{"formula": "KNaNbCl₂Br₄", "sg": "C2/m, no. 12", "case": "2 + 2 superlattice", "xc": "SevenNet-0 (machine-learned potential)", "volume [Å³ per atom]": 32.5}
{"formula": "ordered Sr₀.₅Ca₀.₅AgAs₀.₅P₀.₅", "sg": "P3m1, no. 156", "case": "1 + 1 superlattice", "xc": "DFT-LDA", "remark": "doubtful: this method may have relaxed the cell to another structure than the given one", "volume [Å³ per atom]": 21.3}
{"formula": "HfPtNi4", "sg": "F-43m", "xc": "DFT (PBEsol)", "volume [Å³ per atom]": 12.3}
{"formula": "ordered Hf₁.₅Ti₁.₅Au", "sg": "Pmma, no. 51", "case": "2 + 2 superlattice", "xc": "DFT (r2SCAN)", "volume [Å³ per atom]": 18.9}
{"formula": "FePtCo₂Mn₄Pd₄", "sg": "P1, no. 1", "case": "4 + 4 superlattice", "xc": "DFT (r2SCAN)", "remark": "doubtful", "volume [Å³ per atom]": 14.2}
{"formula": "ordered CuSi₀.₅Ge₀.₅AsTe", "sg": "R3m, no. 160", "case": "2 + 2 superlattice", "xc": "DFT (PBEsol)", "volume [Å³ per atom]": 23.7}
{"formula": "TaFe₂Ni₂Zn", "sg": "Imm2, no. 44", "case": "1 + 1 superlattice", "xc": "MACE-MPA-0 (machine-learned potential)", "volume [Å³ per atom]": 12.7}
{"formula": "ordered RhAl₀.₅Ga₀.₅", "sg": "P-3m1, no. 164", "case": "3 + 3 superlattice", "xc": "DFT (r2SCAN)", "volume [Å³ per atom]": 13.4}
{"formula": "VMnCr", "sg": "Cmmm, no. 65", "case": "1 + 1 superlattice", "xc": "DFT (PBEsol)", "volume [Å³ per atom]": 11.4}
{"formula": "ZrNbMo₂SiGe", "sg": "Pm, no. 6", "case": "1 + 1 superlattice", "xc": "hybrid DFT (HSE06)", "volume [Å³ per atom]": 16.3}
{"formula": "Au₂Zn₃Cu₃", "sg": "Pmmn, no. 59", "case": "2 + 2 superlattice", "xc": "DFT (r2SCAN)", "volume [Å³ per atom]": 13.9}
{"formula": "Mo2AsP", "sg": "Pmm2", "case": "4 + 4 superlattice", "xc": "MACE-MPA-0 (machine-learned potential)", "volume [Å³ per atom]": 15.1}
{"formula": "Co₃Ni₃Cu₂", "sg": "Pmn2₁, no. 31", "case": "2 + 2 superlattice", "xc": "EAM (force field)", "volume [Å³ per atom]": 11.3}
{"formula": "BaSrFeRuO6", "sg": "F-43m", "case": "1 + 1 superlattice", "xc": "PET-OMat-S (machine-learned potential)", "remark": "not the ground state", "volume [Å³ per atom]": 12.9}
{"formula": "CeCoGeH", "sg": "P4/nmm, no. 129", "xc": "MACE-MPA-0 (machine-learned potential)", "volume [Å³ per atom]": 14.7, "experiment": "volume 15.78 Å³/atom (diffraction)"}
{"formula": "NiPtSi", "sg": "P4/nmm", "xc": "DFT (PBEsol)", "volume [Å³ per atom]": 12.5}
{"formula": "Ca₂LiCdGa₆", "sg": "P-4m2, no. 115", "case": "1 + 1 superlattice", "xc": "DFT (r2SCAN)", "volume [Å³ per atom]": 20.1}
{"formula": "TiNbFe₃Pt₃", "sg": "Pmmm, no. 47", "case": "2 + 2 superlattice", "xc": "DFT (PBEsol)", "volume [Å³ per atom]": 13.6}
{"formula": "ordered CoSi₀.₅Ge₀.₅", "sg": "Pm, no. 6", "case": "4 + 4 superlattice", "xc": "DFT (r2SCAN)", "volume [Å³ per atom]": 12.2}
{"formula": "CoNiAlSi2", "sg": "P2/m", "case": "1 + 1 superlattice", "xc": "SevenNet-l3i5 (machine-learned potential)", "volume [Å³ per atom]": 12.6}
{"formula": "FeRuNi₂Au₄", "sg": "P4mm, no. 99", "case": "1 + 1 superlattice", "xc": "PET-OMat-S (machine-learned potential)", "volume [Å³ per atom]": 14.9}
{"formula": "TaAlSi", "sg": "P2₁/m, no. 11", "case": "4 + 4 superlattice", "xc": "PET-OMat-S (machine-learned potential)", "volume [Å³ per atom]": 15.7}
{"formula": "Ru4SiGe", "sg": "Pmc21", "case": "1 + 1 superlattice", "xc": "r²SCAN+D3(BJ)", "volume [Å³ per atom]": 13.2}
{"formula": "ZrCrV₄C₂", "sg": "Amm2, no. 38", "case": "1 + 1 superlattice", "xc": "DFT (PBEsol)", "volume [Å³ per atom]": 11.3}